Os (space group P63/mmc) was studied in optB86b-vdW, where its effective isotropic shear modulus μ equals 269 GPa, its isotropic Young's modulus equals 664 GPa, its isotropic Poisson ratio ν equals 0.234, its second-order elastic constant C11 equals 758 GPa, its second-order elastic constant C12 equals 232 GPa and its second-order elastic constant C13 equals 228 GPa. When it is measured, the shear modulus is 275.2 GPa (single crystal, Hill average of measured single-crystal constants), the Young's modulus is 675.2 GPa (single crystal, Hill average of measured single-crystal constants), the Poisson's ratio is 0.25 (hexagonal, 293 K), the C11 is 749.5 GPa (single crystal, 300 K), the C12 is 229.9 GPa (single crystal, 300 K) and the C13 is 217.8 GPa (single crystal, 300 K). Within revTPSS, Cs2SO4 (space group Pnma) (remark: without LO-TO splitting) is found to have a top zone-centre optical mode of 1103 cm-1. CdI2-type cobalt bromide was studied in r²SCANh (remark: in its own antiferromagnetic order), where its magnetic moment equals 0.0 Bohr magnetons per atom. Within SCAN, alpha-CsCl (space group Pm-3m) is found to have a long-wavelength transverse optical (TO) phonon frequency of 98.3 cm-1. In experiments on it, the zone-centre TO phonon is 99.3 cm⁻¹. Heusler Pd2TiSn was studied in vdW-DF-cx, where its volume per atom equals 16 Å^3/atom. Ca5(BO3)3F (space group Cm) was studied in DFT-PBE, where its lattice parameter along the a axis equals 8.182 Å, its cell parameter along the b axis equals 16.205 Å, its c-axis length equals 3.567 Å and its β equals 100.79 degrees. As measured, Ca5(BO3)3F (Cm) has a = 8.129, b = 16.051, c = 3.539 Å (diffraction structure determination, on the paper's own axes). K4Nb2S11 (space group Pca21) was studied in DFT-PBEsol, where its lattice parameter along the a axis equals 13.142 Å, its cell parameter along the b axis equals 7.421 Å and its c-axis length equals 17.790 Å. In the lab, it shows a = 13.107, b = 7.471, c = 17.966 Å (293 K, diffraction, on the paper's own axes). Within r²SCAN0, Au2 Lu1 (space group I4/mmm) is found to have an E_form of -0.9 eV atom⁻¹.